Calculated properties

Calculations on monoclinic AlGa3O6 (#7) with r²SCAN yield a mean electronic relative permittivity of 3.937 and a long-wavelength refractive index (mean over directions) of 1.984.
With HSE, we obtain for rhombohedral CsKRbBiF6 (#146) (remark: doubtful: it includes the strain energy of another functional's geometry) an energy of mixing from CsRb2BiF6 and CsK2BiF6 in the R3 structure of -4.793 meV/atom.
Calculations on triclinic Ag2InGaSeTe3 (#1) (at 2 GPa) with MACE-MPA-0 (machine-learned potential) yield a lowest optical phonon at the zone centre (negative if imaginary) of 27.05 cm⁻¹.
With GGA-PBEsol, we obtain for trigonal Ru3Rh2Ag (#156) a resistivity at 300 K of 15 μΩ cm.
Calculations on tetragonal LaRhAsO (#129) with mBEEF yield a density of states within about 0.2 eV of the Fermi level of 0.528 states/eV per atom.
Calculations on GaAs (+4.5% uniaxial strain along [001], other dimensions held) with r²SCAN yield an energy relative to the unstrained cell of 15.83 meV/atom and a uniaxial stress, positive in tension of 4.989 GPa.
With HSE, we obtain for hexagonal Ti2Se (#194) (on the lattice of Ti2Te) a lowest optical phonon at the zone centre (negative if imaginary) of 89.66 cm⁻¹.
Calculations on orthorhombic Cd3ZnTe2S2 (#25) with vdW-DF-cx yield a volume of 28 Å³ per atom.
With HSE, we obtain for tetragonal GaBP2 (#115) (+0.8% uniaxial strain along [100]) a computed smallest direct gap of 1.424 eV.
Calculations on LaAuS2 (Pnnm) with GGA-PBEsol yield a long-wavelength refractive index (mean over directions) of 2.852.
Calculations on Si3GeS4Se4 (Imm2) with rVV10 yield a volume of 25 Å³ per atom.
Calculations on rhombohedral Pt3S2 (#155) with MACE-MPA-0 (machine-learned potential) (remark: without LO-TO splitting) yield a top optical phonon of 255 cm⁻¹.
Calculations on triclinic CaReBr5Cl (#1) (on the lattice of CaMnBr5Cl) with r²SCANh yield a net moment of 0.4 μB per atom.
Calculations on CaOBr (C2/m) with optB88-vdW yield an energy of formation of -2.4 eV per atom.
With vdW-DF, we obtain for pseudocubic Si3P4 (#215) (-0.75% biaxial strain in the (110) plane) an energy relative to the unstrained cell of 1.236 meV/atom and a mean in-plane stress, positive in tension of -1.270 GPa.
With GGA-PBEsol, we obtain for monoclinic Rb4Pd2Se3S (#8) a shear modulus (Hill average) of 14.75 GPa, a Young's modulus (Hill average) of 38.18 GPa, a highest zone-centre vibration of the computed cell of 295.4 cm⁻¹, an energy of mixing from Rb2PdS2 and Rb2PdSe2 in the Immm structure of 3.674 meV/atom, a Poisson's ratio (Hill average) of 0.294 and a longitudinal speed of sound in a polycrystal of 3.209 km/s.
Calculations on monoclinic Li2GeO3 (#9) with rigid-ion Morse (force field) yield a lowest optical phonon at the zone centre (negative if imaginary) of 117.6 cm⁻¹.
With r²SCAN, we obtain for monoclinic PbSn2ZnS4 (#8) (-3% biaxial strain in the (100) plane) a lattice constant a of 16.09 Å, a lattice constant b of 3.852 Å, a lattice constant c of 6.692 Å, a density of 5.295 g/cm³, a mean distance to the nearest neighbour of 2.475 Å and a shortest distance from Pb to its first shell of neighbours of 2.705 Å.
With M06-SX, we obtain for monoclinic Pb2Zn2STe3 (#6) a computed band gap of 1.2 eV.
Calculations on monoclinic NbWO4 (#6) with PET-OMat-S (machine-learned potential) (remark: doubtful: it includes the strain energy of another functional's geometry) yield an energy of mixing from NbO2 and WO2 in the R3m structure of -44.95 meV/atom.
Calculations on monoclinic IrRh2Te3S6 (#12) with GGA-PBEsol (remark: doubtful) yield a lattice constant c of 7.778 Å.
Calculations on orthorhombic Sc2SnO5 (#36) with HSE12 yield a mean electron mass of 0.46 electron masses.
With r²SCAN, we obtain for hexagonal SrAuP (#194) (on the lattice of SrAuAs) a lowest optical phonon at the zone centre (negative if imaginary) of 47.61 cm⁻¹.
With vdW-DF2, we obtain for Co2MnFe (P4/mmm) a net moment of 2.2 μB per atom.
Calculations on CuHg2AlTe4 (I-4) with r²SCAN yield a density of 6.685 g/cm³, a mean distance to the nearest neighbour of 2.652 Å, a lattice constant a of 6.321 Å, a lattice constant c of 12.46 Å and a mean distance from the Te site to its 4 nearest neighbours of 2.729 Å.
When CoAs (Pnma) is measured, the volume is 13.52 Å³/atom (diffraction). Calculations on modderite (CoAs) with GGA-PBEsol yield a volume of 13 Å³ per atom.
With HSE06+D3(BJ), we obtain for monoclinic In2BiSbS2 (#8) an energy of formation of -0.4 eV per atom.
With rSCAN, we obtain for orthorhombic VAl (#51) (remark: doubtful: it includes the strain energy of another functional's geometry) an energy relative to the Cmmm structure of 25.96 meV/atom.
With GGA-PBEsol, we obtain for orthorhombic IrAsS (#29) a static permittivity of 19.
Calculations on tetragonal Li2SrSiO4 (#121) with HSE yield a volume of 11 Å³ per atom.
With MACE-MPA-0 (machine-learned potential), we obtain for Ti5Mo4Al (P4/mmm) a volume of 16 Å³ per atom.
With GGA-PBEsol, we obtain for orthorhombic Cs2SnBrCl3I2 (#42) an energy of formation of -1.4 eV per atom.